Compound & Space group & Case & Functional & Remark & Result & measured \\
\hline
rock-salt cadmium monoxide & - & - & revPBE+D3 & the same as its TO mode, since it is a metal in this method & zone-center LO phonon frequency 254 1/cm & zone-centre LO phonon 527 cm⁻¹ (cubic) \\
covellite CuS & P63/mmc & - & optB86b-vdW & - & net spin moment 0.00 μB per atom & - \\
Pr-Ni compound PrNi$_5$ & No. 191 & - & BEEF-vdW & - & longitudinal sound speed c$_l$ 5.05 km/s; transverse speed of sound 2.70 km/s; characteristic Debye temperature Θ 366 K & Debye temperature 334 K (calorimetric) \\
CsBiGeS$_4$ & No. 14 & - & B3LYP & - & E$_{form}$ -0.72 eV/atom & - \\
Ti4Ni2O & Fd-3m & - & optB88-vdW & - & E$_{form}$ -1.16 eV/atom & - \\
L12 TmPt$_3$ & - & at the r²SCAN equilibrium geometry & RPA & - & E$_{form}$ -1.10 eV/atom & formation enthalpy -364 kJ/mol (give or take 0.022, by direct synthesis calorimetry) \\
orthorhombic barium disilicate & - & - & BLYP & - & calculated band gap 4.75 eV & - \\
antifluorite dimagnesium germanide & - & - & r2SCAN & - & longitudinal sound speed c$_l$ 6.28 km/s; transverse speed of sound 4.00 km/s; characteristic Debye temperature Θ 472 K & Debye temperature 488 K \\
CsCuS6 & P-1 & - & HSE06+D3 & - & lattice parameter a 7.029 Å; b lattice parameter 10.492 Å; c-axis length 11.026 Å; unit cell angle ∠(b, c) 74.60 degrees; unit cell parameter beta 86.69 degrees; unit-cell parameter γ 78.81 degrees & - \\
Li$_2$In$_2$SiS$_6$ & No. 9 & - & r²SCANh & - & lattice parameter a 12.155 Å; b lattice parameter 7.069 Å; c-axis length 12.132 Å; unit cell parameter beta 110.04 degrees & a = 12.074, b = 7.022, c = 12.08 Å (single crystal, 296 K, single-crystal diffraction, on the paper's own axes) \\
L12 PdCu3 & Pm-3m & - & PBE & - & lattice parameter a 3.720 Å & a = 3.662 Å (α', ordered Cu3Au type) \\
LiV3O8 & P21/m & - & BEEF-vdW & - & E$_{form}$ -2.32 eV/atom & - \\
Rb3Sb2Br9 & P-3m1 & - & HSE06 & - & calculated minimum direct energy gap 2.51 eV & optical gap 2.48 eV \\
scandium germanide (Sc$_5$Ge$_3$) & No. 193 & - & HSE06 & - & lattice parameter a 7.928 Å; c-axis length 5.900 Å & a = 7.94, c = 5.88 Å (hexagonal) \\
MoPt2-type VPt$_2$ & - & - & r2SCAN & - & volume 14.7 Å^3/atom & volume 14.39 Å³/atom (diffraction) \\
phenacite-type dilithium tungstate & - & - & optB88-vdW & - & lattice parameter a 14.391 Å; c-axis length 9.611 Å & a = 14.361 Å (trigonal, 300 K, powder XRD) \\
orthorhombic SrPbO3 & Pnma & - & LDA & - & volume 14.2 Å^3/atom & volume 14.54 Å³/atom (diffraction) \\
chalcopyrite cadmium germanium diphosphide & No. 122 & - & r²SCAN+D3 & - & E$_{form}$ -0.16 eV/atom & formation enthalpy -97.2 kJ/mol \\
δ′-LiAl$_3$ & No. 221 & - & rVV10 & - & E$_{form}$ -0.10 eV/atom & - \\
langbeinite-type dithallium dicadmium sulfate & - & - & BEEF-vdW & - & volume 15.9 Å^3/atom & volume 14.89 Å³/atom (295 K, diffraction) \\
rhombohedral samarium metal & - & - & vdW-DF2 & 4f moments left out & net spin moment 0.00 μB per atom & - \\
α-silver orthovanadate & - & - & r²SCAN+D4 & - & volume 14.2 Å^3/atom & volume 14.58 Å³/atom (100 K, diffraction) \\
olivine-type cadmium orthogermanate & No. 62 & - & BEEF-vdW & - & volume 14.5 Å^3/atom & volume 13.54 Å³/atom (diffraction) \\
caesium silver indium chloride double perovskite & - & - & HSE06 & - & volume 29.9 Å^3/atom & volume 28.68 Å³/atom (213 K, diffraction) \\